crystal & space group & system & method & remark & result & experiment \\
\hline
LiAlTe2 & I-42d & - & CAM-B3LYP & - & calculated smallest valence-to-conduction band gap at the same k-point 5.827 eV & - \\
K$_2$AgRhH$_6$ & P-3m1, No. 164 & - & WC & - & formation energy from the elements -0.34 eV per atom & - \\
ordered Sc$_3$Cu$_2$Al$_{0.5}$In$_{0.5}$ & I4/mmm, No. 139 & - & r²SCAN & - & lattice parameter along the a axis 4.624 Å; cell parameter along the c axis 20.52 Å; theoretical density 5.039 g cm⁻³; mean distance to the closest neighbouring atom 2.832 Å & - \\
CaPtP & I41md & - & GGA-PBEsol & without LO-TO splitting & highest-frequency Γ mode without LO–TO splitting 374 cm-1 & - \\
ordered K$_{0.5}$Rb$_{0.5}$LiS & P4mm, No. 99 & - & r²SCAN & - & κ$_l$,avg (300 K) 2.203 W m-1 K-1; lattice contribution to the thermal conductivity normal to the c axis at 300 K 2.733 W m-1 K-1; c-axis lattice thermal conductivity at 300 K 1.143 W m-1 K-1; average lattice thermal conductivity of the isotopically pure crystal at 300 K 2.222 W m-1 K-1 & - \\
KSrMg$_4$ & F-43m, No. 216 & - & GGA-PBEsol & - & bulk modulus K 22 GPa & - \\
ordered Mg$_{0.75}$Cd$_{0.25}$Te & P-4m2, No. 115 & - & GGA-PBEsol & without LO-TO splitting & highest-frequency Γ mode without LO–TO splitting 279 cm-1 & - \\
Ge$_2$Si & P-3m1, No. 164 & -1.5% biaxial strain in the (0001) plane & PET-MAD-S 1.6 (machine-learned potential) & - & elastic strain energy 5.259 meV/atom; mean in-plane stress σ$_∥$ (positive = tensile) -2.646 GPa & - \\
Rh$_3$Cd & P6$_3$/mmc, No. 194 & - & GGA-PBEsol & doubtful & DOS within ~0.2 eV of E$_F$ 1.424 states/eV per atom & - \\
MnIrCoGe & F-43m, No. 216 & at 9 GPa & r²SCAN & - & volume 12.5 A^3/atom & - \\
In2Al2AsSb3 & P-4m2 & - & r²SCAN & - & calculated bandgap energy 0.55 eV & - \\
B19 MoRh & - & - & r2SCAN+rVV10 & - & DOS within ~0.2 eV of E$_F$ 0.759 states/eV per atom; mean Fermi velocity ⟨v$_F$⟩ 5.219 10⁵ m/s & - \\
Ti$_2$VSn & P4/mmm, No. 123 & - & HSE & - & elastic modulus C$_{13}$ 98.42 GPa; elastic modulus C$_{33}$ 217.4 GPa; elastic modulus C$_{44}$ 56.41 GPa; ν$_H$ 0.319; longitudinal sound speed in the polycrystalline material 5.712 km s⁻¹; polycrystalline transverse sound velocity 2.943 km s⁻¹ & - \\
ruthenium diboride & Pmmn, No. 59 & -0.5% biaxial strain in the (100) plane & vdW-DF-cx & - & volume 8.9 A^3/atom & unstrained RuB2 (Pmmn): volume 8.97 Å³/atom (diffraction) \\
Sb$_3$GaSeS$_3$Te$_2$ & Cm, No. 8 & - & PET-OMAD-S+D3(BJ) (machine-learned potential) & doubtful: the cells may differ in a second way, such as a distortion that only some of them made, so their differences needn't come from the stated change & alloy formation enthalpy from the Cm parent compounds Sb$_3$GaSe$_4$Te$_2$ and Sb$_3$GaS$_4$Te$_2$ -0.222 meV/atom & - \\
Al$_2$NP & P-4m2, No. 115 & - & HSE & doubtful: it includes the strain energy of another functional's geometry & formation energy from the elements -0.80 eV per atom & - \\
BaCoAsO$_6$ & P312, No. 149 & - & HISS & - & largest local spin magnetic moment μ$_{spin}$ 1.729 μ_B & - \\
LiCa2AgF6 & R3 & - & r²SCAN & - & formation energy from the elements -3.32 eV per atom & - \\
Sn$_2$Ge$_3$C & Imm2, No. 44 & - & DFT-LDA & - & DOS within ~0.2 eV of E$_F$ 0.092 states/eV per atom & - \\
ordered Ag$_2$ZnSiSe$_{1.5}$S$_{2.5}$ & P1, No. 1 & - & HSE & - & calculated bandgap energy 2.60 eV & - \\
Y$_2$Sc$_2$CSn$_2$ & I4/mmm, No. 139 & - & GGA-PBEsol & - & elastic modulus C$_{44}$ 32.11 GPa; ν$_H$ 0.234; longitudinal sound speed in the polycrystalline material 5.258 km s⁻¹; polycrystalline transverse sound velocity 3.099 km s⁻¹; θ$_D$ from elastic constants 363.1 K & - \\
Mg$_3$Lu & Fm-3m, No. 225 & - & SOGGA & - & formation energy from the elements -0.02 eV per atom & - \\
TiNH & F-43m, No. 216 & - & HSE03 & - & calculated bandgap energy 1.11 eV & - \\
ordered Ga$_{0.6}$Al$_{0.4}$P$_{0.8}$Sb$_{0.2}$ & R3m, No. 160 & - & HSE & - & calculated bandgap energy 0.65 eV & - \\
IrRh$_5$Ni$_3$ & P31m, No. 157 & - & r2SCAN+rVV10 & - & magnetic moment per atom 0.38 Bohr magnetons per atom & - \\
A15 Nb3Ge & Pm-3n & +1.5% uniaxial strain along [001] & OFR2 & doubtful & elastic strain energy -1.428 meV/atom & - \\
phosphorus & P2/m, No. 10 & +1% uniaxial strain along [010] & rVV10 & - & elastic strain energy 0.944 meV/atom; uniaxial stress σ (positive in tension) 1.438 GPa & - \\
SrMgZn$_2$ & R-3m, No. 166 & - & r²SCAN & without LO-TO splitting & highest-frequency Γ mode without LO–TO splitting 282 cm-1 & - \\
ScAgSe2 & R3m & +3% uniaxial strain along [0001] & GGA-PBEsol & doubtful & ε(0) 20.4 & - \\
Y$_4$S$_3$O$_4$ & Amm2, No. 38 & - & r2SCAN+D3(BJ) & - & volume 16.7 A^3/atom & - \\
PdPtAu$_2$Cu$_2$In$_2$ & C222, No. 21 & - & GGA-PBEsol & - & bulk modulus K 163 GPa & - \\
scandium phosphate & P2$_1$/c, No. 14 & - & GGA-PBEsol & without LO-TO splitting & highest-frequency Γ mode without LO–TO splitting 868 cm-1 & - \\